Ba₉V₂O₈(PO₄)₄ (space group P3̄m1), window: 120 400 by r²SCAN -> frequency of the most intense Raman mode in the 120–400 cm⁻¹ range 344 cm^-1, dS/dΩ of the strongest Raman line within 120–400 cm⁻¹ 92.8 10⁻⁹ per cm and steradian, total Raman scattering efficiency in the 120–400 cm⁻¹ range (excluding LO modes) 127.2 10⁻⁹ per cm and steradian, fraction of the full spectrum's integrated Raman intensity due to the strongest line from 120 to 400 cm⁻¹ 28 %, maximum phonon frequency ω_max at the Gamma point (no NAC) 1101 cm^-1
alpha-B2O3 (space group P3121) by HSE06 -> ε_∞ 2.56, lowest zone-center optical phonon frequency 106 cm^-1, highest optical phonon frequency for q → 0 including the nonanalytic term 1608 cm^-1
Cs₂Bi₂ZnS₅ (space group Pnma) by r²SCAN -> ε_∞ 6.19
Bi2CdTa2O9 (space group I4/mmm) by r²SCAN -> DOS effective mass of electrons m_de 0.46 m_0, m*_e along the lightest axis 0.34 m_0, maximum directional electron effective mass 1.05 m_0, splitting between the lowest and next conduction bands at the conduction band minimum 0.78 eV, hole density-of-states effective mass 6.61 m_0, hole effective mass in the lightest direction 1.87 m_0
Mg₂Rh₅SiB₂ (space group P4/mbm) by PBEsol, Reuss's bound at 300 K -> PBEsol-calculated K_Reuss at 300 K 210.1 GPa
LiPdAl₂ (space group Fm3̄m) by r2SCAN, for the best-conducting or the mean polarisation -> lowest plasmon excitation energy (polarization-averaged or polarized along the best-conducting direction) 2.00 eV
ZrTiGeO₆ (space group P312) by r²SCAN -> enthalpy of formation -2.90 eV per atom
Cd₃In (space group Pm3̄m) by r2SCAN+rVV10 -> enthalpy of formation 0.03 eV per atom
CaCo₂PtO₆ (space group C2) by r²SCAN -> enthalpy of formation -1.55 eV per atom
YZrNbN₃ (space group P3m1) by r2SCAN+rVV10, from the optical spectrum -> Drude plasma energy ħω_p 5.66 eV
CdB21N21 (space group P-6), element: Cd by a learned potential, harmonic, on a structure that the potential relaxed and DFT didn't -> wavenumber of the lowest-lying q = 0 optical phonon computed with an ML potential (negative for an unstable mode) 3 cm^-1, maximum phonon frequency at Γ from a machine-learned interatomic potential (no NAC) 1428 cm^-1, MLIP-predicted frequency of the softest cell-doubling mode (negative for an unstable mode) -1 cm^-1, MLIP maximum phonon frequency 1653 cm^-1
Li₂Hg (space group P6/mmm) by r²SCAN -> crystallographic density D_x 6.95 g/cm³, formation energy ΔE_cp relative to the most competing phases 42 meV/atom, energy of cohesion 1.49 eV per atom, total density of states (TDOS) at E_F 0.36 per eV per atom
Rb₄PbBr₆ (space group R3̄c) by HSE06 -> calculated minimum direct band gap 4.85 eV
Zr₂BrCl (space group R3m) by r2SCAN+rVV10 -> magnetization M 0.00 μB per atom
ZnSn(BO₃)₂ (space group R3̄) by r²SCAN -> magnetization M 0.00 μB per atom
CsRb₂AuO₂ (space group Pnnm) by r²SCAN -> crystallographic density D_x 5.52 g/cm³, formation energy ΔE_cp relative to the most competing phases 20 meV/atom, energy of cohesion 2.99 eV per atom
Be₅B (space group P6₃/mmc) by the learned potential PET-MAD, at its own relaxed structure and not DFT's -> MLIP-relaxed volume 7.34 Å^3/atom, MLIP formation energy (MLIP-relaxed structures) 0.088 eV per atom, formation energy with respect to competing phases, with relaxations and energies from the same ML interatomic potential 108 meV/atom
AcCl₃ (space group P6₃/m), temperature: 300 by self-consistent phonons (a learned potential corrected by PBEsol, on DFT's structure as the potential relaxed it when warm) -> static frequency of the softest superlattice mode at 300 K from SCPH using an interatomic potential corrected to PBEsol 24 cm^-1, static SCPH frequency of the lowest cell-doubling mode at 300 K with a PBEsol-corrected potential 24 cm^-1, static frequency of the lowest zone-centre optic mode at 300 K from SCPH using a potential corrected to PBEsol 63 cm^-1, σ^A(300 K) from SCPH with the geometry optimized by a PBEsol-corrected ML potential 0.28, volume per atom at 300 K (SCPH, PBEsol-corrected ML potential) 28.57 Å^3/atom, SCPH phonon free energy at 300 K using a machine-learned potential corrected to PBEsol -33.7 meV/atom; vs measured: volume 28.74 Å³/atom (diffraction)
RbZn₁₁P₃I₁₄ (space group Cm), temperature: 300 by Boltzmann equation in PET-MAD, on a structure that the potential relaxed and DFT didn't -> direction-averaged lattice thermal conductivity at 300 K from the phonon BTE with a machine-learning interatomic potential 0.31 W/(m·K), lattice thermal conductivity along the most conductive direction at 300 K from the Boltzmann transport equation with a machine-learned potential 0.33 W/(m·K), LTC in the most thermally resistive direction at 300 K from the phonon Boltzmann equation with MLIP force constants 0.29 W/(m·K), anisotropy factor κ_lat(max)/κ_lat(min) at T = 300 K from the BTE with MLIP force constants 1.14, isotopically pure mean κ_L at 300 K (MLIP, BTE) 0.31 W/(m·K), average phonon linewidth as a percentage of frequency at 300 K from a BTE calculation with a machine learning potential (MLP) 5.7 %
Li₄CdP₂ (space group Pmm2) by derived from G₀W₀@r2SCAN (with r2SCAN's spin-orbit coupling added) -> calculated G0W0+SOC band-gap mismatch relative to a target of 2.3 eV 0.09 eV
LiZn12 (space group I4/mmm) by r²SCAN -> E 50 GPa
NaCoZnH₆ (space group P3m1) by r²SCAN -> magnetization M 0.00 μB per atom
NaAuF₄ (space group I4/mcm) by DD-r2SCANH with spin-orbit coupling -> calculated band gap 7.05 eV
CsAcSe2 (space group R-3m) by r2SCAN+rVV10 -> magnetization M 0.00 μB per atom
Sr2ZrTeO6 (space group C2/m) by HSE06 -> calculated band gap 2.71 eV
CaThTcH₆ (space group F4̄3m) by r2SCAN, harmonic -> minimum optical phonon frequency at q = 0 (r2SCAN, imaginary given as negative) 135 cm^-1, r2SCAN maximum zone-center phonon frequency without the nonanalytic correction 1651 cm^-1, softest cell-doubling zone-boundary phonon in r2SCAN (imaginary frequencies given as negative) -56 cm^-1, most negative vibrational frequency with the r2SCAN meta-GGA (0 if all frequencies are real) -56 cm^-1, maximum phonon energy ħω_max (r²SCAN) 1651 cm^-1
LaYSe₄ (space group P4mm) by optB86b-vdW -> enthalpy of formation -1.73 eV per atom
TiGeSb (space group P4/nmm) by r²SCAN -> spin polarization of the current (negative for minority spin) 0.0 %, smallest principal value of the plasma frequency tensor 2.34 eV, ω_p (maximum over directions) 4.66 eV, resistivity × mean free path (ρλ) 17.2 10⁻¹⁶ Ω m², best-axis ρλ product 13.0 10⁻¹⁶ Ω m², resistivity times electron mean free path along the axis where the product is largest 48.2 10⁻¹⁶ Ω m²
LiRh₂Sn (space group Fm3̄m) by isotropic Eliashberg theory in PBEsol -> isotropic Migdal–Eliashberg critical temperature 0.0 K
CaRhN (space group P4₂/mmc) by PBEsol -> phonon contribution to the resistivity at T = 300 K along the best-conducting axis 10.17 uOhm cm, resistivity anisotropy ρ_max/ρ_min 5.51, Ziman resistivity ρ_e-ph at T = 77 K 2.58 uOhm cm, phonon-limited TCR at 300 K 0.382 % per K, Drude scattering time τ at 300 K 12.3 fs, Drude plasma frequency ω_p from PBEsol 5.33 eV
perovskite CaPdH3 (space group Pm-3m) by r²SCAN -> average volume per atom 10.1 Å^3/atom
RbPd3Bi4 (space group P-3m1) by r²SCAN -> crystallographic density D_x 9.25 g/cm³, energy of cohesion 3.08 eV per atom, total density of states (TDOS) at E_F 0.457 per eV per atom